DFT results

| formula | space group | theory | remark | result | experiment |
|---|---|---|---|---|---|
| tetragonal SrCaO$_2$ | #123 | WC | - | calculated minimum direct band gap 3.264 eV | - |
| rhombohedral LaFeO3 | R-3c | DFT (LDA) | doubtful | V/N 10.8 Å³ per atom | LaFeO3 (Pnma): volume = 12.11 Å³/atom (diffraction) |